| formula | space group | method | remark | atomic volume [Å^3/atom] | lab value |
|---|---|---|---|---|---|
| magnesium zinc oxide (MgZn$_3$O$_4$) | Pm$\bar{3}$m | PBEsol | - | 10 | - |
| intermetallic Re$_3$Co | P6$_3$/mmc | r²SCAN+rVV10 | - | 13 | - |
| titanium nickel silicide (TiNiSi$_2$) | Pmmn | PBEsol | - | 13 | - |
| beta-Sn | - | PET-OMat-S (machine-learned potential) | - | 28 | volume 27.05 Å³/atom (diffraction) |
| hafnium nitride (Hf$_3$N$_4$) | Fd$\bar{3}$m | PET-OMat-S+D3(BJ) (machine-learned potential) | - | 13 | Hf3N4 (I-43d): volume 10.75 Å³/atom (diffraction) |
| Si$_2$GeO$_6$ | C222 | SevenNet-0 (machine-learned potential) | - | 15 | - |
| PbSiC$_2$ | P3m1 | PBE | - | 14 | - |
| Zn7CdS2Se2Te4 | Pm | Stillinger-Weber (force field) | - | 25 | - |
| MgSiO$_3$ | C2/m | SevenNet-0 (machine-learned potential) | - | 10 | MgSiO3 (Pbca): volume 10.42 Å³/atom (diffraction) |
| sodium copper palladium fluoride (Na$_4$CuPdF$_8$) | P$\bar{1}$ | SevenNet-0 (machine-learned potential) | - | 13 | - |
| potassium cadmium arsenide (K$_4$CdAs$_2$) | R$\bar{3}$m | PET-OMat-S (machine-learned potential) | - | 40 | volume 38.42 Å³/atom (diffraction) |
| anhydrite (CaSO4) | Cmcm | r²SCAN+D3(BJ)-ATM | - | 13 | volume 12.73 Å³/atom (diffraction) |
| Tl$_6$NbAsSe$_8$ | P$\bar{4}$3m | PET-OMat-S (machine-learned potential) | - | 33 | - |
| palladium nickel germanide (PdNiGe) | P4/nmm | PET-OMat-S (machine-learned potential) | - | 14 | - |
| IrCuAl2 | P63mc | PBEsol | - | 14 | - |
| intermetallic LaAu | Cmcm | PBEsol | - | 27 | - |
| zirconium titanium oxide (ZrTiO$_4$) | I$\bar{4}$m2 | PBEsol | doubtful | 13 | - |
| Al$_4$GeO$_8$ | C2/m | PBE | - | 10 | - |
| rock-salt PbTe | Fm-3m | SevenNet-l3i5 (machine-learned potential) | - | 35 | volume 33.73 Å³/atom (diffraction) |
| Bi2Sb2SeTe5 | Pm | r²SCAN+D3(BJ) | - | 33 | - |
| scandium gallium yttrium nitride (ScGa$_2$YN$_4$) | P$\bar{4}$2m | PBEsol | - | 14 | - |
| CrB-type CaSi | - | PBE | - | 24 | volume 24.22 Å³/atom (diffraction) |
| barium silicide (BaSi) | Cmcm | PBEsol | - | 30 | volume 30.97 Å³/atom (diffraction) |
| zirconium titanium nitride (ZrTi$_4$N$_5$) | Immm | PBEsol | - | 10 | - |